In the lab, HfN (Fm-3m) shows a band gap of 0 eV (a metal, no gap). r²SCAN+D3(BJ)-ATM+SOC predicts that rocksalt hafnium nitride has a calculated E$_{g}$ of 0.00 eV.

DFT (PBEsol) predicts that RbBiSTe (R3m) has a calculated E$_{g}$ of 1.36 eV.

HSE06 hybrid DFT predicts that Ga3BP4 (R3m) (-2% uniaxial strain along [0001]) has a calculated E$_{g}$ of 1.50 eV.

HSE03 gives MgMoSe$_{4}$ (C2/c) ((010)-plane biaxial strain: +3%, cell clamped out of plane) a calculated E$_{g}$ of 0.36 eV.

DFT-LDA gives ordered Mg$_{0.5}$Zn$_{0.5}$Se (P$\bar{4}$m2) (+2.25% biaxial strain parallel to (001)) a calculated E$_{g}$ of 1.60 eV.

HSE06 hybrid DFT predicts that LuInSe$_{2}$ (R3m) has a calculated E$_{g}$ of 1.06 eV.

optB88-vdW gives Y2ScZrP4 (P2/m) a calculated E$_{g}$ of 0.00 eV.

HSE06 hybrid DFT gives Fe$_{5}$NiGa$_{2}$ (I4/mmm) (-3% biaxial strain parallel to (100)) a calculated E$_{g}$ of 0.00 eV.

HSE06 hybrid DFT predicts that BeCuAgGeSe$_{4}$ (I$\bar{4}$) has a calculated E$_{g}$ of 0.81 eV.

MVS gives Cd$_{3}$ZnS$_{3}$Se (P3m1) a calculated E$_{g}$ of 1.92 eV.

HSE06 hybrid DFT gives SrPb$_{2}$Br$_{5}$Cl (Cm) a calculated E$_{g}$ of 4.34 eV.

HSE06 hybrid DFT gives Ca4NAsTe (Cmcm) a calculated E$_{g}$ of 1.52 eV.